Computed values

Crystal	Symmetry	Case	Theory	Remark	Result	experiment
Cu₂Ag	P6₃/mmc	-	vdW-DF3-opt2	-	DOS within ~0.2 eV of EF 0.293 states/eV per atom	-
CrSi₂ (chromium disilicide)	P4/mmm	-	GGA-PBEsol	not the ground state	DOS within ~0.2 eV of EF 0.650 states/eV per atom; avg. Fermi velocity vF 3.003 10⁵ m/s; spin polarization P close to the Fermi level -20.55 %; Hill shear modulus 84.33 GPa; Young's modulus (Voigt–Reuss–Hill average) 215.1 GPa; C11 222.9 GPa	CrSi2 (P6222): shear modulus = 147 GPa, Young's modulus = 354.6 GPa (single crystal)
CuPdTi₂	P4/mmm	-	r2SCAN+rVV10	-	DOS within ~0.2 eV of EF 1.284 states/eV per atom; avg. Fermi velocity vF 2.542 10⁵ m/s	-
LuLaP₂	P4/mmm	-	HSE12s	-	DOS within ~0.2 eV of EF 0.039 states/eV per atom; Hill shear modulus 58.50 GPa; Young's modulus (Voigt–Reuss–Hill average) 142.2 GPa; C11 156.9 GPa; C12 65.16 GPa; C13 28.32 GPa	-
Tl₂At₃	I4₁/amd	-	HSE	doubtful: the k-mesh, or the interpolation on it, may be too coarse	DOS within ~0.2 eV of EF 0.099 states/eV per atom	-
RbCsO₂Cl	Cm	-	LAK	-	DOS within ~0.2 eV of EF 1.775 states/eV per atom	-
CuCdBaAs₂	I4̄m2	-	GGA-PBEsol	-	DOS within ~0.2 eV of EF 0.394 states/eV per atom; Hill shear modulus 23.39 GPa; Young's modulus (Voigt–Reuss–Hill average) 61.91 GPa; C11 105.9 GPa; C12 34.37 GPa; C13 46.34 GPa	-
Zn₅Rh₃	Cmmm	-	HSE	-	DOS within ~0.2 eV of EF 0.208 states/eV per atom	-
Al₃Ni₅	Cmmm	-	SCAN	-	DOS within ~0.2 eV of EF 0.465 states/eV per atom	-
Sc₆O	P3̄1m	-	HSE12	-	DOS within ~0.2 eV of EF 0.924 states/eV per atom	-
WP₂ (tungsten diphosphide)	Immm	-	HSEsol	-	DOS within ~0.2 eV of EF 0.350 states/eV per atom	-
PtMo₂Ti₃	P4/mmm	-	TM	-	DOS within ~0.2 eV of EF 1.004 states/eV per atom	-
GaAuCaBa	R3m	-	WC	-	DOS within ~0.2 eV of EF 0.671 states/eV per atom	-
Pd₄S (tetrapalladium sulfide)	P4̄2₁c	-	r2SCAN+SOC	-	DOS within ~0.2 eV of EF 0.506 states/eV per atom	-
AlTiIrNb	F4̄3m	-	HISS	not the ground state	DOS within ~0.2 eV of EF 0.032 states/eV per atom; spin polarization P close to the Fermi level 96.99 %; Hill shear modulus 114.5 GPa; Young's modulus (Voigt–Reuss–Hill average) 289.9 GPa; C11 332.4 GPa; C12 142.9 GPa	-
MoB (molybdenum monoboride)	I4₁/amd	biaxial ε∥ = -0.8%, (100) plane	r²SCAN	-	DOS within ~0.2 eV of EF 0.317 states/eV per atom; E(ε) − E(0) 2.722 meV per atom; mean in-plane normal stress in the tension-positive convention -5.279 GPa	-
WRu2Ga	Fm-3m	-	DFT-LDA	-	DOS within ~0.2 eV of EF 1.243 states/eV per atom; avg. Fermi velocity vF 2.306 10⁵ m/s	-
Zr₆Si₂P	P6̄2m	lattice fixed to that of Zr₆Al₂P	GGA-PBEsol	-	DOS within ~0.2 eV of EF 0.393 states/eV per atom	-
AlTaB	Cmcm	-	vdW-DF2	-	DOS within ~0.2 eV of EF 0.335 states/eV per atom	-
NiAl4	R-3m	-	r²SCAN	-	DOS within ~0.2 eV of EF 0.353 states/eV per atom	-
Ti2AgIn	P4/mmm	-	HSE	-	DOS within ~0.2 eV of EF 0.451 states/eV per atom; spin polarization P close to the Fermi level 19.51 %; largest atomic spin magnetic moment 0.911 μ_B	-
MoNb₂Hf	P4/mmm	applied [001]–[100] shear of +4.5%	LAK	-	DOS within ~0.2 eV of EF 1.095 states/eV per atom; avg. Fermi velocity vF 4.411 10⁵ m/s	-
SrAu4P2	R-3m	-	SCAN	-	DOS within ~0.2 eV of EF 0.197 states/eV per atom	-
NiSc₂As	Amm2	biaxial ε∥ = -1%, (001) plane	GGA-PBEsol	-	DOS within ~0.2 eV of EF 0.668 states/eV per atom; avg. Fermi velocity vF 2.639 10⁵ m/s; E(ε) − E(0) 2.361 meV per atom; mean in-plane normal stress in the tension-positive convention -2.222 GPa	-
AlPd₂Y	P6₃/mmc	applied [112̄0]–[11̄00] shear of +1.12%	OFR2	-	DOS within ~0.2 eV of EF 0.568 states/eV per atom; E(ε) − E(0) 0.221 meV per atom; shear component of the stress tensor 0.411 GPa	-
Ag3AuSn2	P-3m1	-	DFT-LDA	-	DOS within ~0.2 eV of EF 0.331 states/eV per atom	-
RuAuO3	Pmmm	-	r²SCAN	-	DOS within ~0.2 eV of EF 0.336 states/eV per atom	-
YCuP	P-62m	-	GGA-PBEsol	-	DOS within ~0.2 eV of EF 0.815 states/eV per atom	-
Co₂ZrLaSi₂	P3̄m1	biaxial ε∥ = -2%, (0001) plane	GGA-PBEsol	-	DOS within ~0.2 eV of EF 0.874 states/eV per atom; E(ε) − E(0) 10.00 meV per atom; mean in-plane normal stress in the tension-positive convention -4.173 GPa	-
Ni₂PtW	I4̄m2	-	HSE	-	DOS within ~0.2 eV of EF 0.448 states/eV per atom; avg. Fermi velocity vF 4.142 10⁵ m/s	-
Ag₂Sb	Fm3̄m	-	HSE	-	DOS within ~0.2 eV of EF 0.351 states/eV per atom; avg. Fermi velocity vF 10.11 10⁵ m/s	-
TaZr₂CN	C2	lattice fixed to that of Zr₂VCN	r2SCAN+SOC	-	DOS within ~0.2 eV of EF 0.311 states/eV per atom	-